When AlGaB₄N₆ (Pm, No. 6) is calculated with HSE06, the calculated width of the largest electronic gap close to EF is 4.135 eV and the calculated electronic gap between occupied and empty levels is 4.135 eV. When Si at the Al position (Si_Al) in AuAlAsBr (Cc, No. 9) (1/8 substitution) is calculated with HSE03 (remark: doubtful), the calculated width of the largest electronic gap close to EF is 0.861 eV. We ran HSE06@PBE on a neutral S vacancy (V_S) (next to 3 Sn) in ZrSn₃S₈ (R-3m, No. 166) (supercell size: 24 atoms) and found that its calculated width of the largest electronic gap close to EF is 1.091 eV and its calculated electronic gap between occupied and empty levels is 1.091 eV. We ran GGA-PBEsol on Br substituting for S in O3-type NaCrS2 (R-3m) (1 in 14) and found that its calculated width of the largest electronic gap close to EF is 0.781 eV and its calculated electronic gap between occupied and empty levels is 0.000 eV. When Sn at the Sc position (Sn_Sc) in GaScAl₂O₆ (R3, No. 146) (1/4 substitution) is calculated with GGA-PBE, the calculated width of the largest electronic gap close to EF is 2.872 eV and the calculated electronic gap between occupied and empty levels is 0.176 eV. When Rb₂PtCl₄ (P4/mmm, No. 123) is calculated with HSEsol, the calculated width of the largest electronic gap close to EF is 3.512 eV and the calculated electronic gap between occupied and empty levels is 3.512 eV. We ran GGA-PBEsol on a neutral O vacancy (V_O) (site 3 of 4) in LuScSi₂O₇ (C2, No. 5) (supercell size: 33 atoms) and found that its calculated width of the largest electronic gap close to EF is 3.834 eV and its calculated electronic gap between occupied and empty levels is 3.834 eV. When a neutral Se antisite on the Mo site (Se_Mo) (next to 5 S and 1 Se) in W₂Mo₂S₅Se₃ (Pm, No. 6) (supercell size: 24 atoms) is calculated with LDA, the calculated width of the largest electronic gap close to EF is 0.451 eV and the calculated electronic gap between occupied and empty levels is 0.000 eV. We ran PBEsol0 on Si3C2Ge (P21) and found that its calculated width of the largest electronic gap close to EF is 1.690 eV and its calculated electronic gap between occupied and empty levels is 1.690 eV. We ran HSE06@PBE on C at the N position (C_N) (next to 1 Nb and 1 Ta) in Ta₃NbN₄O₄ (Cm, No. 8) (C doping level: 12.5%) and found that its calculated width of the largest electronic gap close to EF is 1.770 eV, its calculated electronic gap between occupied and empty levels is 0.629 eV, its net μ_spin per cell is 1 Bohr magnetons and its maximum local spin moment is 0.167 Bohr magnetons. When P substituting for O (3-fold site) in InGaO3 (P63/mmc) (1 in 18) is calculated with HSE06@PBE, the calculated width of the largest electronic gap close to EF is 1.145 eV, the calculated electronic gap between occupied and empty levels is 1.145 eV, the net μ_spin per cell is 1 Bohr magnetons and the maximum local spin moment is 0.274 Bohr magnetons. In experiments on undoped InGaO3 (β-Ga2O3 type, C2/m), the band gap is 3.3 eV (approximate). When a neutral Se vacancy (V_Se) (site 4 of 4) in InGa₃Se₄ (P3m1, No. 156) (supercell size: 32 atoms) is calculated with r²SCAN, the calculated width of the largest electronic gap close to EF is 0.449 eV and the calculated electronic gap between occupied and empty levels is 0.380 eV. We ran GGA-PBE on Ta at the Ti position (Ta_Ti) in TiSnS₄ (P-3m1, No. 164) (1/4 substitution) and found that its calculated width of the largest electronic gap close to EF is 0.279 eV and its calculated electronic gap between occupied and empty levels is 0.000 eV. When Sn at the Ga position (Sn_Ga) (next to 4 P) in Ga₄P₃As (Pmm2, No. 25) (Sn doping level: 6.25%) is calculated with GGA-PBE, the calculated width of the largest electronic gap close to EF is 1.249 eV and the calculated electronic gap between occupied and empty levels is 0.000 eV. In experiments on GaP0.75As0.25 (alloy, F-43m), the band gap is 2.12 eV (300 K, indirect, single-crystal epitaxial film, optical measurement). When a neutral Si vacancy in chalcopyrite MgSiN2 (I-42d) (32-atom cell) is calculated with PBE0 (remark: doubtful), the calculated width of the largest electronic gap close to EF is 2.534 eV. Experiment gives undoped MgSiN2 (Pna21) a band gap of 5.6 eV (X-ray emission and absorption). When InGaAlP₃ (P3m1, No. 156) is calculated with GGA-PBEsol, the calculated width of the largest electronic gap close to EF is 1.133 eV and the calculated electronic gap between occupied and empty levels is 1.133 eV. We ran GGA-PBEsol on a neutral As vacancy in chalcopyrite BeSnAs2 (I-42d) (32-atom cell) (remark: doubtful: the moment doesn't fit the electron count, so bands are partly filled on this k-mesh) and found that its calculated width of the largest electronic gap close to EF is 0.249 eV and its calculated electronic gap between occupied and empty levels is 0.000 eV. We ran GGA-PBEsol on S substituting for Te (site 1 of 2) in Zn2SeTe (P2) (1 in 6) and found that its calculated width of the largest electronic gap close to EF is 0.449 eV and its calculated electronic gap between occupied and empty levels is 0.449 eV. Measurements on undoped ZnSe0.5Te0.5 (alloy, F-43m) find a band gap of 2.3 eV. We ran HSE06@PBE on W₃MoS₈ (Pmm2, No. 25) and found that its calculated width of the largest electronic gap close to EF is 1.430 eV and its calculated electronic gap between occupied and empty levels is 1.430 eV. Measurements on Mo0.25W0.75S2 (alloy, P63/mmc) find an optical gap of 1.9 eV (1 layer, reflectance contrast at room temperature). We ran r2SCAN+D3(BJ)-ATM on HfTiZr2Si4O16 (C2) and found that its calculated width of the largest electronic gap close to EF is 2.808 eV and its calculated electronic gap between occupied and empty levels is 2.808 eV. When Ga₂Al₂Se₃S (P3m1, No. 156) is calculated with optB88-vdW, the calculated width of the largest electronic gap close to EF is 1.141 eV and the calculated electronic gap between occupied and empty levels is 1.141 eV. We ran HSE06+D3(BJ) on In at the Sn position (In_Sn) in NaSnN (P6₃mc, No. 186) (1/8 substitution) and found that its calculated width of the largest electronic gap close to EF is 1.116 eV, its calculated electronic gap between occupied and empty levels is 1.116 eV, its net μ_spin per cell is 1 Bohr magnetons and its maximum local spin moment is 0.185 Bohr magnetons. When NaLiC2 (C2) is calculated with mBJ, the calculated width of the largest electronic gap close to EF is 4.845 eV and the calculated electronic gap between occupied and empty levels is 4.845 eV. We ran r²SCAN on Cu substituting for Ca in cotunnite-type CaH2 (Pnma) (1 in 8) and found that its calculated width of the largest electronic gap close to EF is 1.275 eV and its calculated electronic gap between occupied and empty levels is 0.247 eV.